When Al2 Ni1 O6 Si1 (R3) is calculated with r2SCAN+U, the average volume per atom is 8.6 Å³/atom.
We ran DFT-r2SCAN on LiMnPtSn (F-43m) and found that its average volume per atom is 15.9 Å³/atom.
When Hg1 O2 Sr1 (P6_3/mmc) is calculated with DFT-PBE, the average volume per atom is 20.9 Å³/atom. When Hg1 O2 Sr1 (P3221) is measured, the volume is 20.14 Å³/atom (diffraction).
When Ba3 Cr1 O5 (I4/mcm) is calculated with r2SCAN+U, the average volume per atom is 17.3 Å³/atom.
When Mn1 N1 Si1 Th1 (P4/nmm) is calculated with DFT-r2SCAN, the average volume per atom is 18.0 Å³/atom.
When Rb3 Sb1 Se4 (I-43m) is calculated with r2SCAN+rVV10, the average volume per atom is 34.7 Å³/atom.
When Na2 O3 Tc1 (C2/m) is calculated with DFT-r2SCAN, the average volume per atom is 11.3 Å³/atom.
We ran DFT-PBE on Al2 Be2 O5 (C2/m) and found that its average volume per atom is 8.1 Å³/atom.
When Pt1 Sc4 Si1 (P2_1/m) is calculated with DFT-r2SCAN, the average volume per atom is 20.4 Å³/atom.
We ran r2SCAN+U+rVV10 on Br9 Li7 O2 V2 (C2/m) and found that its average volume per atom is 19.4 Å³/atom.
When Zr5MnPb3 (P63/mcm) is calculated with DFT-r2SCAN, the average volume per atom is 22.0 Å³/atom.
When Al3 B1 La1 (I4mm) is calculated with DFT-PBE, the average volume per atom is 17.6 Å³/atom.
We ran LAK on α-LiMgP and found that its average volume per atom is 17.8 Å³/atom.
When SrOsNbO6 (P312) is calculated with DFT-r2SCAN, the average volume per atom is 14.3 Å³/atom.
We ran r2SCAN+rVV10 on Ca3 Na2 Sb4 (P2_1) and found that its average volume per atom is 29.0 Å³/atom.
When Ba1 Pt1 S6 Sc2 (P-1) is calculated with r2SCAN+rVV10, the average volume per atom is 25.4 Å³/atom.